Calculated properties

crystal; space group; system; method; remark; volume [Å³/atom]; measured
L12 FePd3; -; -; HSE06; -; 14.5; -
RuGe2; C2/m; -; r²SCAN; -; 15.6; -
Ni5GaAs; P4/mmm; -; LAK; -; 12.5; -
Li3Cu2; Fmmm; -; HSEsol; -; 14.8; -
Y5RuAl4; P4/mmm; -; PET-MAD-S 1.6 (machine-learned potential); -; 22.7; -
CaPtAl; P4/nmm; -; LDA; -; 20.0; CaPtAl (Pnma): volume 19.82 Å³/atom (293 K, diffraction)
CdSnPAs; I2_12_12_1; -; PET-MAD-S 1.6 (machine-learned potential); -; 26.9; -
T′-La2CuO4; I4/mmm; +1% biaxial strain in the (110) plane; LDA; -; 14.0; unstrained La2CuO4 (Cmce): volume 13.58 Å³/atom (diffraction)
Ag3PSe4; P-43m; -; PET-OMAD-S (machine-learned potential); -; 24.3; -
rhombohedral KNbO3; R3m; (10-10) biaxial strain, ε = +1%; r²SCAN; -; 13.2; unstrained KNbO3 (P4mm): volume 12.98 Å³/atom (diffraction)
Ra2LaMoO6; Fm-3m; -; SCAN+rVV10; -; 16.2; -
IrAsTe; Pmn2_1; -; SCAN+rVV10; -; 20.0; -
AlSF; P4/nmm; -; PET-OMat-S (machine-learned potential); doubtful: it relaxed to a cell whose proportions differ from the given one's by over 8%; 15.6; -
VMn3; Pm-3m; -; PBEsol; -; 11.0; -
Sr2ZnO2Br2; C2/m; -; r²SCAN; -; 22.0; -
BaVN3; Cmcm; at 4 GPa; r²SCAN+SOC; -; 15.0; -
Pt2ZrS4Te2; P3m1; -; r²SCAN+rVV10; -; 22.1; -
AlGa2N3; Imm2; -; PBEsol; -; 11.1; -
ZnSe; P6_222; -; Stillinger-Weber (force field); -; 21.6; ZnSe (F-43m): volume 22.76 Å³/atom (diffraction)
Al5InAs6; P-31m; -; HSE03; -; 19.0; -
NaSr2LiCl6; R3; -; r²SCAN; -; 26.8; -
RbCaH2F; P4/mmm; -; PET-MAD-S 1.6 (machine-learned potential); -; 18.1; -
Ta3B2S; P6_3/mmc; -; MS1; -; 13.2; -
LaGaSe2; R-3m; -; r²SCAN; -; 29.7; -
NbRhGe; F-43m; -; PBEsol; -; 17.2; -
Al5Ga; Cmmm; -; SG4; -; 16.3; -
BaNiO3; P6_3mc; -1.5% [11-20] uniaxial strain; optB88-vdW; doubtful; 13.3; unstrained BaNiO3 (P63mc): volume 13.20 Å³/atom (diffraction)
kesterite-type Cu2ZnGeS4; -; (110) biaxial strain, ε = +3%; MACE-MPA-0+D3(BJ) (machine-learned potential); -; 19.0; -
CTi2; P-3m1; -; PET-MAD-S 1.6 (machine-learned potential); -; 13.2; -
InAl4PAs4; R3m; -1.5% [0001] uniaxial strain; GFN1-xTB (tight binding); -; 22.4; -
InSb; Cmcm; (010) biaxial strain, ε = +1.2%; r²SCAN-L; -; 29.5; unstrained InSb (F-43m): volume 34.12 Å³/atom (diffraction)
Hf2GeS4Se2; Cm; -; vdW-DF; -; 25.6; -